crystal	symmetry	case	functional	remark	result	observed
Li3Sc3Ag3Al2Ga	Imm2, #44	-0.5% equibiaxial strain in (001)	r2SCAN+D3(BJ)-ATM	-	E_strained − E_unstrained 0.304 meV atom⁻¹; mean in-plane stress σ∥ (positive = tensile) -0.593 GPa	-
Ti3Se	R-3c, #167	-	DFT (r2SCAN)	-	frequency of the lowest Γ-point optical mode (negative values denote imaginary frequencies) -71.48 cm⁻¹	-
GaBNAs	P-6m2	-	rev-vdW-DF2	-	V/N 16.2 Å³/atom	-
Na2CaHfTe4	P2/m, #10	external pressure of 6 GPa	hybrid DFT (HSE06)	-	computed Eg^dir 0.549 eV	-
Pb2ZnSe3	Cc	on the lattice of Cd2ZnSe3	DFT-PBEsol	-	computed Eg^dir 0.748 eV	-
Sr2P	I41/amd, #141	-	DFT-PBEsol	-	D(E) averaged from about 0.2 eV below to about 0.2 eV above EF 0.803 states/eV per atom; direction-averaged ωp 1.624 eV; Drude plasma frequency for light polarized in the basal plane 1.640 eV; bare c-axis plasma frequency ωp,c 1.591 eV; orientation-averaged ρλ product 43.57 10⁻¹⁶ Ω m²; basal-plane ρλ 39.13 10⁻¹⁶ Ω m²	-
PN2F5	Immm, #71	-	r2SCAN+D3(BJ)	-	frequency of the lowest Γ-point optical mode (negative values denote imaginary frequencies) -395.2 cm⁻¹	-
LaHfTaO6	P42nm, #102	-	DFT (r2SCAN)	-	density ρ 7.938 g/cm^3; average nearest-neighbor distance 2.047 Å; a 4.982 Å; c 10.02 Å; average distance from the La site to its 6 nearest neighbors 2.399 Å	-
Y2Rh3Al	R-3m, #166	-	DFT-PBEsol	-	incompressibility 142 GPa	-
BaAu2AgZn2	C2/m, #12	-	hybrid DFT (HSE06)	-	D(E) averaged from about 0.4 eV below to about 0.4 eV above EF 0.299 states/eV per atom	-
TaRh2Al	P4/mmm, #123	-	DFT-PBEsol	-	θD^el 427.9 K	-
CrRh2Sn	I4/mmm, #139	-	PBEsol+DMFT	-	maximum long-time d-shell magnetic moment in the paramagnetic phase 3.509 μ_B; largest instantaneous d-shell moment m_inst 3.745 μ_B	-
ordered Sr2SnSi1.5Ge0.5	Cm, #8	-	PET-OMat-S (machine-learned potential)	-	incompressibility 39 GPa	-
La2Ni2Al	Immm, #71	-	PBEsol+SOC	-	D(E) averaged from about 0.2 eV below to about 0.2 eV above EF 0.794 states/eV per atom	-
RbK2TlCl4	P2/m, #10	-	DFT (r2SCAN)	-	a 7.821 Å; lattice parameter b 4.520 Å; c 7.882 Å; density ρ 3.219 g/cm^3; average nearest-neighbor distance 3.173 Å; lattice parameter β (conventional cell) 109.3 deg	-
Hf2W	I4/mmm	-	DFT (r2SCAN)	without LO-TO splitting	highest-frequency Γ mode without LO–TO splitting 155 cm⁻¹	-
Ti2GaC	R3m, #160	-	PET-MAD-S 1.6 (machine-learned potential)	-	V/N 13.6 Å³/atom	-
Ba2SrInC	P4/mmm, #123	-	DFT (r2SCAN)	-	D(E) averaged from about 0.2 eV below to about 0.2 eV above EF 1.582 states/eV per atom; direction-averaged ωp 3.879 eV; Drude plasma frequency for light polarized in the basal plane 4.196 eV; bare c-axis plasma frequency ωp,c 3.152 eV; orientation-averaged ρλ product 12.38 10⁻¹⁶ Ω m²; basal-plane ρλ 12.44 10⁻¹⁶ Ω m²	-
YAu2Ga3	P6/mmm, #191	-	PET-MAD-S 1.6 (machine-learned potential)	without LO-TO splitting	highest-frequency Γ mode without LO–TO splitting 242 cm⁻¹	-
Na2LiN9	C2/m, #12	-	DFT (r2SCAN)	-	computed band gap Eg 4.41 eV	-
Co2NiZnN	P4/mmm, #123	-	r2SCAN-L	-	V/N 10.5 Å³/atom	-
Y4SeS5	Cm	-	PET-OMat-S (machine-learned potential)	-	incompressibility 46 GPa	-
In2Se2S	Cm, #8	-	rVV10	-	conduction-band effective mass 0.07 m₀	-
Hf2ZrTi3Nb3Ga3	Cmm2, #35	-	PET-OMAD-S (machine-learned potential)	-	formation enthalpy -0.28 eV per atom	-
CuBOSe	Cc, #9	-	hybrid DFT (HSE06)	-	computed Eg^dir 2.651 eV	-
monoclinic HfO2	P21/c, #14	-1% equibiaxial strain in (010)	DFT-PBEsol	-	V/N 11.1 Å³/atom	unstrained HfO2 (P21/c): volume 11.53 Å³/atom (diffraction)
Hf2N2Se	Immm, #71	-	PET-OMat-S (machine-learned potential)	-	frequency of the lowest Γ-point optical mode (negative values denote imaginary frequencies) 37.75 cm⁻¹	-
HfPdGe	Pnma, #62	-	PET-OMAD-S (machine-learned potential)	-	formation enthalpy -0.90 eV per atom	-
LiIrBiAsO6	R3, #146	-	DFT-PBEsol	-	V/N 12.2 Å³/atom	-
AlNiP	P-6m2, #187	-	DFT (r2SCAN)	-	computed band gap Eg 0.00 eV	-
VFe4Pd	F-43m, #216	constrained to the NbFe4Pd lattice	OFR2	doubtful	net magnetization 1.08 μB per atom	-
RbSrMg4	F-43m, #216	-	hybrid DFT (HSE06)	doubtful	D(E) averaged from about 0.2 eV below to about 0.2 eV above EF 0.787 states/eV per atom	-